{"compound": "SnSSe", "space_group": "Imma", "system": "(110) surface, 5.3 Å film", "method": "HSE06@PBE", "calculated bandgap [eV]": 1.9, "experimental value": "SnSSe (alloy, P-3m1): band gap = 1.59 eV (nanostructure, diffuse reflectance)"}
{"compound": "Y2Hf2O7", "space_group": "C2/m", "method": "HSE06@PBE", "calculated bandgap [eV]": 6.0}
{"compound": "chalcopyrite silver gallium selenide", "space_group": "No. 122", "system": "(110)-oriented surface, d_slab = 6.3 Å", "method": "vdW-DF-C09", "calculated bandgap [eV]": 1.5, "experimental value": "bulk AgGaSe2 (chalcopyrite, I-42d): band gap = 1.8 eV (298 K)"}
{"compound": "orthorhombic lithium digermanate (Li2Ge2O5)", "space_group": "No. 37", "method": "HSE06@PBE", "calculated bandgap [eV]": 5.4}
{"compound": "Pb2ZrTiO6", "space_group": "Amm2", "method": "DFT (r2SCAN)", "calculated bandgap [eV]": 2.7}
{"compound": "tetragonal lutetium oxychloride (LuOCl)", "space_group": "No. 129", "method": "HSE06@PBE", "calculated bandgap [eV]": 6.2}
{"compound": "monoclinic SrHfZn3CdSb4", "space_group": "No. 6", "method": "LAK", "calculated bandgap [eV]": 0.0}
{"compound": "tetragonal ordered RbCl0.5I0.5", "space_group": "No. 123", "system": "(110)-oriented surface, d_slab = 8.8 Å", "method": "revPBE+D3(BJ)", "calculated bandgap [eV]": 4.0}